| compound | symmetry | case | method | work function [eV] | experiment |
|---|---|---|---|---|---|
| AuBe5-type Cu₅Zr(111) surface | - | terminated by Cu over Cu and Zr | r²SCAN | 4.66 | - |
| rock-salt HfC | Fm-3m | (110) surface, ending in HfC over HfC | r²SCAN | 3.55 | HfC (Fm-3m): work function = 4.63 eV |
| monoclinic IrSb₂(100) surface | P2₁/c | terminated by Sb over Ir | r²SCAN | 4.80 | - |
| cubic Ti₈CN₇(100) surface | Fm3̄m | terminated by Ti₄CN₃ over Ti₄N₄ | r²SCAN | 3.05 | - |
| TiCr2 | Fd-3m | (311) surface, ending in Ti over 3 Cr | r²SCAN | 4.10 | - |
| Zr3Zn | Pm-3n | (110) surface, ending in Zn over Zr | r²SCAN | 4.06 | - |
| tetragonal GaCo₄(101) surface | I4/m | terminated by Co over Ga | r²SCAN | 4.21 | - |
| MnCoAl12 | Amm2 | (011) surface, ending in 2 Al over 2 Al, Al and Co | r²SCAN | 4.27 | - |
| tetragonal Ag₃RuSc₂(001) surface | P4/mmm | terminated by a half layer of Ag over Ag and Sc | r²SCAN | 3.93 | - |
| orthorhombic AuYb(100) surface | Pnma | terminated by Au over Yb | r²SCAN | 3.69 | - |
| cubic Cu₃Pt(110) surface | Pm3̄m | terminated by a half layer of PtCu over 2 Cu | r²SCAN | 4.71 | - |
| Sr2YIrO6 | P21/c | (010) surface, ending in O over O and Sr | r²SCAN | 4.60 | - |
| hexagonal In₄Au₆Sr(101̄0) surface | P6̄ | terminated by a half layer of Au over Au and In | r²SCAN | 4.23 | - |
| η-Cu₃Ti₃O(100) surface | - | terminated by Cu₂O₂ over 2 Cu | r²SCAN | 4.14 | - |
| triclinic Mo₂Sr₅N₇(001) surface | P1̄ | terminated by Mo over N | r²SCAN | 3.24 | - |
| LaAu3Si | I4mm | (101) surface, ending in half a plane of La over Au | r²SCAN | 3.20 | - |